DFT results

Compound & Space group & System & Theory & Remark & Result & experiment \\
\hline
C$_{20}$H$_{28}$Br$_{2}$O$_{4}$ & P2$_{1}$/c, #14 & pressure: 2 GPa & r2SCAN+D3(BJ) & - & cell volume per atom 8.4 A^3/atom & C20H28Br2O4 (P21/c) at ambient pressure: volume = 9.72 Å³/atom (100 K, diffraction) \\
AlCoRuZr & F$\bar{4}$3m, #216 & - & DFT-PBEsol & - & density of states N(E) averaged over approximately E$_{F}$ ± 0.2 eV 0.164 states/eV per atom; mean Fermi velocity ⟨v$_{F}$⟩ 3.475 10⁵ m/s; Hill-averaged shear modulus G$_{H}$ 97.28 GPa; Hill-averaged Young's modulus 250.2 GPa; elastic stiffness constant C$_{11}$ 333.1 GPa; elastic stiffness constant C$_{12}$ 125.8 GPa & - \\
Ga$_{2}$Ni$_{3}$IrCo$_{2}$ & P$\bar{4}$m2, #115 & -0.75% (001) biaxial strain & DFT-PBEsol & - & density of states N(E) averaged over approximately E$_{F}$ ± 0.2 eV 0.795 states/eV per atom; DOS spin polarization near E$_{F}$ -39.32 %; maximum site-projected spin moment 1.435 μB; strain energy E$_{s}$ 0.796 meV per atom; mean in-plane stress (negative in compression) -1.715 GPa & - \\
SnPb$_{2}$STe$_{2}$ & I4/mmm, #139 & pressure: 1.5 GPa & mBJ & - & calculated electronic band gap 0.52 eV & - \\
TiLa$_{2}$SrO$_{6}$ & R$\bar{3}$, #148 & at the lattice parameters of SrLa$_{2}$SnO$_{6}$ & DFT-HSE06 & - & average nearest-neighbor distance 2.138 Å; mean distance between the titanium site and the 6 closest atoms 2.007 Å & - \\
Ca$_{2}$RuO$_{4}$ (dicalcium ruthenate) & I4/mmm, #139 & - & DFT (LDA) & - & cell volume per atom 11.9 A^3/atom & Ca2RuO4 (Pbca): volume = 12.69 Å³/atom (diffraction) \\
AgAu2Sb & Pmmm & - & DFT-PBEsol & doubtful & mean Fermi velocity ⟨v$_{F}$⟩ 10.26 10⁵ m/s & - \\
NbS (niobium(II) sulfide) & P$\bar{6}$m2, #187 & -0.75% axial strain in the [1$\bar{1}$00] direction & DFT-HSE06 & - & cell volume per atom 15.2 A^3/atom & unstrained NbS (P-6m2): volume = 15.55 Å³/atom (diffraction) \\
Be$_{2}$Hg$_{2}$MgTe$_{5}$ & R3m, #160 & pressure: 3 GPa & DFT-r2SCAN & - & cell volume per atom 28.1 A^3/atom & - \\
Pt$_{5}$CoFe & R3m, #160 & - & EAM (force field) & - & minimum optical phonon frequency ω$_{min}$ at the Γ point (imaginary modes negative) 34.20 1/cm & - \\
ZnBaGe$_{2}$O$_{6}$ & R$\bar{3}$, #148 & at the lattice parameters of SrZnGe$_{2}$O$_{6}$ & DFT-PBEsol & - & elastic stiffness constant C$_{13}$ 73.71 GPa; elastic stiffness constant C$_{33}$ 247.8 GPa; elastic stiffness constant C$_{44}$ 29.46 GPa; VRH Poisson's ratio 0.332; longitudinal sound velocity v$_{l}$ (polycrystalline) 6.222 km/s; shear sound speed (polycrystalline) 3.119 km/s & - \\
CoCu$_{2}$Pb$_{2}$O$_{2}$S$_{2}$ & I4/mmm, #139 & - & MS0 & doubtful: it includes the strain energy of another functional's geometry & ΔH$_{f}$ -0.53 eV/atom & - \\